CoFe₂Ge in F-43m, no. 216 | LDA | magnetic moment per atom 1.19 μB per atom [experimental value: saturation moment per atom = 1.25 μB (polycrystal, 5 K, SQUID magnetometry at 5 T)]
CrSbS₂ in C2/m, no. 12 | LDA | N(E) within ~0.4 eV of EF 0.272 states/eV per atom | maximum atom-resolved spin moment 3.101 μ_B
Al₅NiCo₄ in P4/mmm, no. 123 | PET-OMat-S (machine-learned potential) | polycrystalline shear modulus in the Voigt-Reuss-Hill approximation 83.34 GPa | modulus of elasticity (Hill average) 215.0 GPa | elastic stiffness coefficient c11 238.5 GPa | elastic stiffness coefficient c12 127.0 GPa | elastic stiffness coefficient c13 149.5 GPa | elastic stiffness coefficient c33 208.2 GPa
ordered WSe₀.₅Te₁.₅ in Pm, no. 6, biaxial ε∥ = +0.75%, (001) plane | revTPSS | N(E) within ~0.2 eV of EF 0.213 states/eV per atom
ZrSrSbAsO₈ in Cm, no. 8 | WC (remark: doubtful) | hole effective mass (harmonic mean over directions) 4.000 m0
ordered Ta₁.₅Nb₁.₅W₂Mo₂ in Amm2, no. 38, ordered, space group Amm2, 67% unlike pairs | GGA-PBEsol | ΔEf -0.07 eV per atom
ordered Si₁.₅Sn₀.₅C in P3m1, no. 156, biaxial ε∥ = -0.75%, (0001) plane | GGA-PBEsol | N(E) within ~0.4 eV of EF 0.164 states/eV per atom | E_strain 1.587 meV/atom | mean biaxial stress (tension positive) -2.106 GPa
ScBi₂S₄Cl in C2/m, no. 12 | r²SCAN | ΔEf -1.12 eV per atom